Computed values

| crystal | space group | system | method | remark | result | expt. |
|---|---|---|---|---|---|---|
| bcc Ta | - | - | LDA | - | volume 17.2 Å³/atom | volume = 18.01 Å³/atom (diffraction) |
| PbGeAs2 | R3m | - | r2SCAN+rVV10 | - | energy of formation 0.07 eV/atom | - |
| K2CaZnF6 | P4/mmm | - | PBEsol | doubtful | hole mass (harmonic mean over directions) 1.820 m_e | - |
| BaSrTi2O6 | Pm | +2.25% uniaxial strain along [010], other dimensions held | PBEsol | doubtful: the cells may differ in a second way, such as a distortion that only some of them made, so their differences needn't come from the stated change | mean electron mass 0.61 m_e | - |
| SiGe2C | P3m1 | - | LDA | - | density of states within about 0.2 eV of the Fermi level 0.333 states/eV per atom; mean Fermi velocity 7.498 10⁵ m/s | - |
| WMoO6 | P2_1/m | -2.4% uniaxial strain along [010] | rev-vdW-DF2 | - | mean electron mass 0.61 m_e | - |
| RuFeS4 | P2/m | +1% biaxial strain in the (010) plane | HSE06 | - | calculated band gap 1.83 eV | - |
| Al2TaNbO8 | Cm | +3% uniaxial strain along [100] | PBEsol | - | lattice constant a 16.45 Å; lattice constant b 3.570 Å; lattice constant c 4.912 Å; density 5.246 g/cm³; mean distance to the nearest neighbour 1.848 Å; shortest distance from O to its first shell of neighbours 1.776 Å | - |
| Pt3NiAl4 | R3 | +2.4% biaxial strain in the (0001) plane, other dimensions held | PBEsol | - | mean distance to the nearest neighbour 2.540 Å; shortest distance from Pt to its first shell of neighbours 2.550 Å; longest distance from Pt to its first shell of neighbours 3.116 Å | - |
| BeHg2 | Amm2 | - | PET-MAD-S 1.6 (machine-learned potential) | - | energy of formation 0.33 eV/atom | - |
| defect chalcopyrite HgGa2Se4 | I-4 | -1% biaxial strain in the (110) plane | r2SCAN | - | volume 25.8 Å³/atom | - |
| Na2Ca6BiSbO12 | R-3 | - | SevenNet-l3i5 (machine-learned potential) | - | bulk modulus 80 GPa | - |
| PbCdS2O6 | Pm | +0.75% biaxial strain in the (001) plane | PBEsol | - | longest distance from O to its first shell of neighbours 1.555 Å; strain normal to the (001) plane -0.542 % | - |
| Sb2Se3 | C2/m | - | PET-OMat-S (machine-learned potential) | doubtful: it includes the strain energy of another functional's geometry | energy of formation -0.20 eV/atom | Sb2Se3 (orthorhombic, Pnma): formation enthalpy = -127.6 kJ/mol (298 K) |
| Ge7C | Amm2 | - | PW91 | - | energy of formation 0.33 eV/atom | - |
| TiSiC2 | P3m1 | +0.8% biaxial strain in the (11-20) plane | MACE-MPA-0 (machine-learned potential) | - | volume 11.8 Å³/atom | - |
| IrRhCo2 | R-3m | +2.25% shear strain between [0001] and [1-100] | SevenNet-0 (machine-learned potential) | - | energy relative to the unstrained cell 1.071 meV/atom; shear stress 1.228 GPa | - |
| ScGaB2N4 | Amm2 | - | PBEsol | - | volume 8.9 Å³/atom | - |
| Hf3ZrO8 | P4/mmm | - | PBE | - | calculated smallest direct gap 3.533 eV | - |
| Hf2VCN2 | P3m1 | - | PET-OMAD-S (machine-learned potential) | - | energy of formation -1.42 eV/atom | - |
| YNbO4 | P-4m2 | - | optB88-vdW | - | hole mass (harmonic mean over directions) 1.403 m_e | - |
| γ-InSe | R3m | - | SevenNet-0+D3(BJ) (machine-learned potential) | - | volume 29.8 Å³/atom | - |
| BaSrZrTiO6 | Pmm2 | +1.5% biaxial strain in the (001) plane | r2SCAN | - | energy relative to the unstrained cell 6.036 meV/atom; mean in-plane stress, positive in tension 4.659 GPa | - |
| MnNi3N | P4/mmm | - | SevenNet-l3i5 (machine-learned potential) | - | bulk modulus 121 GPa | - |